Calculated properties

ordered SnS0.5Se0.5 in Pmn21, biaxially strained by -1% in the (010) plane
functional: rev-vdW-DF2
energy difference ΔE with respect to the unstrained lattice: 1.593 meV atom⁻¹
mean biaxial stress (tension positive): -0.869 GPa

MnP-type ZrTe, +0.5% strain applied along the [100] axis
functional: DFT-PBEsol
density of states within about 0.2 eV of the Fermi energy: 0.405 states/eV per atom

ordered TiGe0.5Si1.5 in P2/c, biaxially strained by +2% in the (001) plane
functional: DFT-PBEsol
density of states within about 0.4 eV of the Fermi energy: 0.361 states/eV per atom
energy difference ΔE with respect to the unstrained lattice: 9.833 meV atom⁻¹
mean biaxial stress (tension positive): 5.686 GPa

ordered Bi2S1.5Te1.5 in Immm
functional: DFT (LDA)
V/N: 27.4 Å³/atom

SnSi7 in P-43m, -0.5% biaxial strain in the (001) plane
functional: GFN1-xTB (tight binding)
V/N: 22.9 Å³/atom

manganese platinum nickel nitride (Mn6PtNiN2) in P4/mmm
functional: PET-OMat-S (machine-learned potential)
bulk modulus: 80 GPa

lead hafnium oxide (Pb3Hf2O7) in I4/mmm, P = 1.5 GPa
functional: DFT (r2SCAN)
lattice constant a: 4.099 Å
lattice constant c: 20.95 Å
theoretical density: 10.29 g cm⁻³
average nearest-neighbor distance ⟨d_NN⟩: 2.177 Å
average first-shell bond length around the Pb site: 2.810 Å

Sn3SSe5 in R3
functional: LAK
CBM effective mass: 0.31 mₑ

AgCo2Sn intermetallic in F-43m
functional: RPBE
density of states within about 0.2 eV of the Fermi energy: 1.319 states/eV per atom
average band velocity magnitude at E_F: 2.175 10⁵ m/s
spin polarisation of the electronic states near the Fermi level: -72.49 %
largest atomic spin magnetic moment: 1.657 μB

GaB5N3Sb3 in P3m1, at 4.5 GPa
functional: DFT (r2SCAN)
computed band gap E_g: 0.00 eV

cubic antiperovskite Ca3SnO, biaxially strained by -0.75% in the (001) plane
functional: DFT-PBEsol
energy difference ΔE with respect to the unstrained lattice: 0.899 meV atom⁻¹
mean biaxial stress (tension positive): -0.981 GPa

wurtzite CdS
functional: DFT (LDA)
lowest zone-center optical phonon frequency (negative if imaginary): 38.67 1/cm

thallium bromide (TlBr), atomically thin sheet
functional: DFT (LDA)
lowest zone-center optical phonon frequency (negative if imaginary): 21.85 1/cm

MoNi3 intermetallic in Pmmn, [010], [001] shear strain component = +2.25%
functional: DFT (LDA)
density of states within about 0.2 eV of the Fermi energy: 0.778 states/eV per atom

LuCu6Al6 intermetallic in Immm
functional: DFT (r2SCAN)
density of states within about 0.4 eV of the Fermi energy: 0.262 states/eV per atom

K2PbAs2 in Ibam, on the lattice of K2GeAs2
functional: DFT-PBEsol
computed direct band gap: 0.421 eV

Heusler MnPd2Ge
functional: PW91
density of states within about 0.2 eV of the Fermi energy: 0.492 states/eV per atom
average band velocity magnitude at E_F: 5.672 10⁵ m/s
spin polarisation of the electronic states near the Fermi level: -11.09 %
largest atomic spin magnetic moment: 3.707 μB

InGaAlP3 in P3m1
functional: PET-MAD-S 1.6 (machine-learned potential)
formation energy from the elements: -0.51 eV atom⁻¹

NbSiC2 in P63mc
functional: DFT-PBE
lowest zone-center optical phonon frequency (negative if imaginary): 71.08 1/cm

nickel oxide (NiO) in P42/mmc
functional: DFT-PBEsol
V/N: 9.6 Å³/atom
experiment: NiO (Fm-3m): volume 9.08 Å³/atom (diffraction)

Pt3Zn3Sn2 intermetallic in R3m
functional: PET-OMAD-S (machine-learned potential)
elastic tensor component C11: 73.89 GPa
elastic tensor component C12: 151.3 GPa
elastic tensor component C13: 65.16 GPa
elastic tensor component C33: 68.80 GPa
elastic tensor component C44: -10.38 GPa

ordered W0.75Mo0.25Se2 in Imm2
functional: rVV10
longest W bond length in the first coordination shell: 2.574 Å

Heusler TiNi2Ga
functional: DFT-PBEsol
V/N: 12.3 Å³/atom
experiment: volume 12.71 Å³/atom (diffraction)

GeWO5 in I4mm
functional: DFT (r2SCAN)
V/N: 16.1 Å³/atom